FeSiO3 (C2/c) was studied in PBE+U, where its lattice constant a equals 10.11 Å, its lattice constant b equals 9.163 Å, its lattice constant c equals 5.439 Å and its β of the conventional cell equals 111.4 °.
A free-standing 2D crystal of RuNiCl6 (+0.5% biaxial strain in its plane) was studied in LDA, where its electron affinity equals 5.85 eV.
B4N3As (Pmm2) (on the lattice of B4N3P) was studied in PBE+D3(BJ), where its density of states within about 0.2 eV of the Fermi level equals 0.056 states/eV per atom.
LaSc (P4/mmm) was studied in optB88-vdW, where its volume equals 30.5 Å³/atom.
Within MACE-MPA-0 (machine-learned potential), WB4 (Immm) (-1.5% biaxial strain in the (001) plane) is found to have a lowest optical phonon at the zone centre (negative if imaginary) of 246.9 cm⁻¹.
Within PBE, ZrCoP (F-43m) is found to have an elastic constant C44 of 77.80 GPa, a Poisson's ratio (Hill average) of 0.287, a longitudinal speed of sound in a polycrystal of 6.554 km/s, a transverse speed of sound in a polycrystal of 3.583 km/s and an elastic Debye temperature of 477.8 K.
Within r2SCAN+D4, In2Ga2Se3Te (P3m1) is found to have a calculated smallest direct gap of 0.225 eV.
Within PBEsol, Pb2ZrSnO6 (P4mm) is found to have a mean electron mass of 0.34 m_e.
Within PBEsol, NaAgCl2 (R-3m) is found to have a volume of 21.0 Å³/atom.
Within PBEsol, Ti4CN3 (C2/m) (-1.2% biaxial strain in the (001) plane) is found to have a volume of 9.3 Å³/atom.
Within LDA, B1 InN (+1.5% uniaxial strain along [001], other dimensions held) (remark: doubtful: the result may owe much to the strain of another method's geometry) is found to have a density of states within about 0.2 eV of the Fermi level of 0.060 states/eV per atom.
Within HSE06@PBE, Ga4SbAs2P (P-42m) is found to have a calculated band gap of 0.83 eV.
TiGeSi4N8 (F-43m) was studied in PET-MAD-S 1.6+D3(BJ) (machine-learned potential), where its longitudinal speed of sound in a polycrystal equals 10.48 km/s, its transverse speed of sound in a polycrystal equals 6.233 km/s and its elastic Debye temperature equals 992.9 K.
Within PBEsol, LiNbO3-type ZnTiO3 is found to have an energy of formation of -2.46 eV/atom. Experiment gives ZnTiO3 (R-3) a formation enthalpy of -309.1 kcal/mol (298 K).
MnCo3 (P4/mmm) (-2% biaxial strain in the (001) plane) was studied in MEAM (force field), where its energy relative to the unstrained cell equals 1.388 meV/atom and its mean in-plane stress, positive in tension equals -0.638 GPa.
BiTeCl (P63mc) was studied in r2SCAN+D3(BJ), where its mean electron mass equals 0.22 m_e. In experiments on BiTeCl (P63mc), the electron mass is 0.191 m_e (doped, in the basal plane, Shubnikov-de Haas oscillations).
Within MACE-MPA-0 (machine-learned potential), ordered Ta0.25Nb0.75C (Cmmm) (-2% biaxial strain in the (001) plane) is found to have an energy relative to the unstrained cell of 19.00 meV/atom and a mean in-plane stress, positive in tension of -13.74 GPa.
A free-standing 2D crystal of In3GaTe2Se2 (+1% uniaxial strain in its plane, at right angles to a shortest lattice vector) was studied in PBEsol, where its hole mass (harmonic mean over directions) equals 0.233 m_e, its energy relative to the unstrained cell equals 0.370 meV/atom and its uniaxial stress, positive in tension equals 0.467 N/m.
Within PET-MAD-S 1.6 (machine-learned potential), Sn3CGe2 (Cm) is found to have a volume of 24.0 Å³/atom.
A free-standing 2D crystal of MoS2 (-0.8% biaxial strain in its plane) was studied in PBEsol (remark: without LO-TO splitting), where its top optical phonon equals 476 cm-1.
AuFeOTe (Cmme) was studied in PBEsol, where its density of states within about 0.4 eV of the Fermi level equals 0.753 states/eV per atom and its largest spin moment on one atom equals 3.352 μB.
Within PBEsol, a free-standing 2D crystal of ordered MoS1.5Se0.5 is found to have a mean electron mass of 0.52 m_e.
Within PBEsol, Ag3Pd3Sn2 (Pm) is found to have a density of states within about 0.2 eV of the Fermi level of 0.357 states/eV per atom.
YSc2GaN4 (P4/mmm) (-0.75% biaxial strain in the (001) plane) was studied in PET-MAD-S 1.6 (machine-learned potential), where its volume equals 11.8 Å³/atom.
Within PBE, CuAlO2 (I-42d) is found to have an energy of formation of -1.83 eV/atom.
RbCo2F6 (Imma) was studied in r²SCAN, where its largest spin moment on one atom equals 3.120 μB.
InGaAl4Sb6 (P3m1) was studied in PBEsol (remark: doubtful: it includes the strain energy of another functional's geometry), where its energy of formation equals -0.09 eV/atom.
Within PBE, Bi2VAsO8 (I-4) is found to have a mean electron mass of 2.31 m_e.
Within PBEsol, Mn2CoNi (P2/m) is found to have an energy of formation of 0.06 eV/atom.
ordered Sn0.75Si0.25C (P-43m) (+1.5% biaxial strain in the (001) plane, other dimensions held) was studied in HSE06@PBE, where its calculated smallest direct gap equals 2.342 eV.
Within PBE+D3(BJ), Al4Se3S (P3m1) (remark: doubtful) is found to have a volume of 23.7 Å³/atom.
Within PBEsol, Ag3Cu2Cl5 (C2/m) is found to have a volume of 21.2 Å³/atom.